Simulation summary

WC run on rock-salt CdTe (remark: without LO-TO splitting) finished: highest zone-center phonon = 93 cm⁻¹; vs measured: CdTe (F-43m): highest zone-centre phonon 141 cm⁻¹ (Raman scattering)
PBE run on TaRhCo2 (P4/mmm), +1.5% biaxial strain in the (100) plane (remark: without LO-TO splitting) finished: highest zone-center phonon = 238 cm⁻¹
PET-OMat-S (machine-learned potential) run on TaWTi2Si4 (Pmm2) (remark: without LO-TO splitting) finished: highest zone-center phonon = 410 cm⁻¹
SevenNet-l3i5 (machine-learned potential) run on Cs2AgAlH6 (Fm-3m) (remark: without LO-TO splitting) finished: highest zone-center phonon = 1357 cm⁻¹
CHGNet 0.3.0 (machine-learned potential) run on wurtzite AlAs (P63mc), under uniaxial strain of +0.75% in the [1-100] direction (remark: without LO-TO splitting) finished: highest zone-center phonon = 221 cm⁻¹; vs measured: unstrained AlAs (zinc blende, F-43m): highest zone-centre phonon 363 cm⁻¹ (Raman)
PET-MAD-S 1.6 (machine-learned potential) run on Cd3SeTe2 (P3m1), at 6 GPa (remark: without LO-TO splitting) finished: highest zone-center phonon = 208 cm⁻¹
PET-MAD-S 1.6 (machine-learned potential) run on GeIn2S2Te2 (Imm2) (remark: without LO-TO splitting) finished: highest zone-center phonon = 276 cm⁻¹
PET-OMat-S (machine-learned potential) run on BiSBr, 2D form, biaxial strain ε_∥ = +1.5% (remark: without LO-TO splitting) finished: highest zone-center phonon = 233 cm⁻¹
PBE run on FeSi-type RuSi (P213) (remark: without LO-TO splitting) finished: highest zone-center phonon = 434 cm⁻¹
PET-OMAD-S+D3(BJ) (machine-learned potential) run on HgBr (I4/mmm) (remark: without LO-TO splitting) finished: highest zone-center phonon = 209 cm⁻¹; vs measured: highest zone-centre phonon 221 cm⁻¹ (tetragonal, single crystal, 300 K, A1g mode, Raman scattering)
SevenNet-0 (machine-learned potential) run on YScGa2N4 (Cm) (remark: without LO-TO splitting) finished: highest zone-center phonon = 653 cm⁻¹
EAM (force field) run on CoAl3 (P4/mmm) (remark: without LO-TO splitting) finished: highest zone-center phonon = 301 cm⁻¹
PBE run on PbSe (P63/mmc) (remark: without LO-TO splitting) finished: highest zone-center phonon = 120 cm⁻¹
MACE-MPA-0 (machine-learned potential) run on WC-type CrC (P-6m2), -1% biaxial strain in the (0001) plane (remark: without LO-TO splitting) finished: highest zone-center phonon = 426 cm⁻¹
PBEsol run on BAlNSb (Pmm2) (remark: without LO-TO splitting) finished: highest zone-center phonon = 887 cm⁻¹
MACE-MPA-0 (machine-learned potential) run on AuAlO2 (P3m1) (remark: without LO-TO splitting) finished: highest zone-center phonon = 797 cm⁻¹
MACE-MPA-0 (machine-learned potential) run on Nb3Mo3Co7 (R3m) (remark: without LO-TO splitting) finished: highest zone-center phonon = 267 cm⁻¹
AM05 run on Ge3Si (P3m1) (remark: without LO-TO splitting) finished: highest zone-center phonon = 393 cm⁻¹
SevenNet-0 (machine-learned potential) run on Si2GeSn (P3m1), -1% (0001) biaxial strain (remark: without LO-TO splitting) finished: highest zone-center phonon = 348 cm⁻¹
PBEsol run on MgZnTe2 (R3m) (remark: without LO-TO splitting) finished: highest zone-center phonon = 265 cm⁻¹
SevenNet-l3i5 (machine-learned potential) run on AuLi2AsS4 (P-42m) (remark: without LO-TO splitting) finished: highest zone-center phonon = 338 cm⁻¹
PET-OMat-S (machine-learned potential) run on Cr3CoAs4 (P2/m) (remark: without LO-TO splitting) finished: highest zone-center phonon = 281 cm⁻¹
PET-OMat-S (machine-learned potential) run on SrSnO3 (Imma), -4.5% (001) biaxial strain (remark: without LO-TO splitting) finished: highest zone-center phonon = 763 cm⁻¹
MACE-MPA-0 (machine-learned potential) run on Si5CGe4 (Imm2), +0.5% (001) biaxial strain (remark: without LO-TO splitting) finished: highest zone-center phonon = 512 cm⁻¹